Calculated properties

[r²SCAN] Cs3AgBr2 (space group I4/mmm, no. 139): lowest optical phonon at the zone centre (negative if imaginary) = 18.26 cm⁻¹
[GGA-PBEsol] CaMgAu2Al (space group I-4m2, no. 119): resistivity at 300 K = 13.1 μΩ cm
[HSE] ordered CuAlSe0.5S1.5 (space group C2, no. 5), uniaxial strain ∥ [010]: +2%, transverse dimensions constant: computed band gap = 2.77 eV
[HSE] cubic CaZrF6 (space group Fm-3m, no. 225), +2.4% (001) biaxial strain, out-of-plane dimension fixed: computed smallest direct gap = 9.076 eV
[PET-MAD-S 1.6 (machine-learned potential)] ordered Cd0.5Zn0.5S0.5Se0.5 (space group P3m1, no. 156), -2.4% (0001) biaxial strain, out-of-plane dimension fixed: lowest optical phonon at the zone centre (negative if imaginary) = 23.70 cm⁻¹
[HSE] CaNiPdSi2 (space group I-4m2, no. 119): volume = 16.3 Å³/atom
[GGA-PBEsol] YMn2Ga2C (space group P4/mmm, no. 123), under uniaxial strain of -2% in the [100] direction: density of states within about 0.2 eV of the Fermi level = 0.548 states/eV per atom, spin polarisation near the Fermi level = -17.25 %, largest spin moment on one atom = 1.004 μB, energy relative to the unstrained cell = 5.762 meV/atom, uniaxial stress, positive in tension = -6.822 GPa
[HSE] SrCa2PbTe2Se2 (space group P2/m, no. 10) (remark: doubtful: it includes the strain energy of another functional's geometry): energy of mixing from SrCa2PbTe4 and SrCa2PbSe4 in the P2/m structure = 52.45 meV/atom
[WC] MoZn4 (space group Im-3m, no. 229): density of states within about 0.2 eV of the Fermi level = 0.687 states/eV per atom, spin polarisation near the Fermi level = -29.18 %, largest spin moment on one atom = 1.145 μB
[r²SCAN] ordered Sn0.5Si0.5HfO4 (space group Cmmm, no. 65): computed band gap = 2.58 eV
[r²SCAN] Cd4Mg2STe5 (space group P3m1, no. 156) (remark: without LO-TO splitting): highest zone-center phonon = 298 cm-1
[GGA-PBEsol] SrO2 (space group Immm, no. 71), uniaxial strain ∥ [100]: +2%, transverse dimensions constant: energy relative to the unstrained cell = 2.116 meV/atom, uniaxial stress, positive in tension = 2.594 GPa
[r²SCAN] ordered Cs0.8Li0.2I (space group R-3m, no. 166): lowest optical phonon at the zone centre (negative if imaginary) = -120.0 cm⁻¹, mean electronic relative permittivity = 2.812, long-wavelength refractive index (mean over directions) = 1.677, birefringence (extraordinary less ordinary index) = 0.016
[GGA-PBEsol] Ba2SrAs2 (space group P-3m1), +1.5% biaxial strain in the (0001) plane, other dimensions held (remark: without LO-TO splitting): highest zone-center phonon = 134 cm-1
[GGA-PBEsol] CsRbSe (space group P4/nmm, no. 129): computed smallest direct gap = 1.816 eV
[revM11] Cu2HgSiSSe3 (space group Cm, no. 8): computed smallest direct gap = 5.522 eV
[HSE] PdPtS2 (space group Pmmm, no. 47) (remark: doubtful: it includes the strain energy of another functional's geometry): formation energy = -0.60 eV/atom
[GGA-PBEsol] CaTlInBr3Cl (space group Cm, no. 8): mean electronic relative permittivity = 4.197, long-wavelength refractive index (mean over directions) = 2.049
[GGA-PBEsol] CaSn2Sb (space group P4/mmm, no. 123), (001) in-plane biaxial strain of -3%: density of states within about 0.2 eV of the Fermi level = 0.499 states/eV per atom, mean in-plane stress, positive in tension = -2.558 GPa
[PET-MAD-S 1.6 (machine-learned potential)] HfTiSi2S8 (space group I-4m2), -1.5% uniaxial strain along [100]: volume = 20.1 Å³/atom
[WC] Hf2N2O (space group I4/mmm, no. 139): formation energy = -2.48 eV/atom
[r²SCAN] LaSc2Ga3 (space group P4/mmm, no. 123), (001) in-plane biaxial strain of +0.8%: density of states within about 0.2 eV of the Fermi level = 0.461 states/eV per atom, energy relative to the unstrained cell = 0.936 meV/atom, mean in-plane stress, positive in tension = 0.816 GPa
[optPBE-vdW] Ti2Ga (space group P-62m, no. 189): computed band gap = 0.00 eV
[SevenNet-0 (machine-learned potential)] CaPbCl4 (space group P4/mmm): bulk modulus = 36 GPa
[PET-OMAD-S+D3(BJ) (machine-learned potential)] Ga2Al4P3As3 (space group Pmm2): volume = 21.0 Å³/atom
[GGA-PBEsol] L12 CrPt3 (space group Pm-3m, no. 221) (remark: without LO-TO splitting): highest zone-center phonon = 208 cm-1
[GGA-PBEsol] Cd3S2Se (space group Immm, no. 71) (remark: without LO-TO splitting): highest zone-center phonon = 237 cm-1
[HSE] ordered TaSi0.5Ge0.5 (space group P2/m, no. 10): density of states within about 0.2 eV of the Fermi level = 0.318 states/eV per atom, mean Fermi velocity = 9.482 10⁵ m/s, shear modulus (Hill average) = 94.05 GPa, Young's modulus (Hill average) = 241.3 GPa, Poisson's ratio (Hill average) = 0.283, longitudinal speed of sound in a polycrystal = 5.108 km/s
[LC-ωPBE] SnSi2Ge3 (space group Cm): computed smallest direct gap = 5.892 eV
[r²SCAN] PdCu (space group R-3m): volume = 13.4 Å³/atom [expt.: PdCu (Pm-3m): volume = 13.34 Å³/atom (diffraction)]
[WC] Ti2InSi (space group P4/mmm, no. 123) (remark: doubtful): mean Fermi velocity = 3.356 10⁵ m/s
[PET-OMat-S (machine-learned potential)] Ba2TiMnO6 (space group Fm-3m) (remark: not the ground state): volume = 12.8 Å³/atom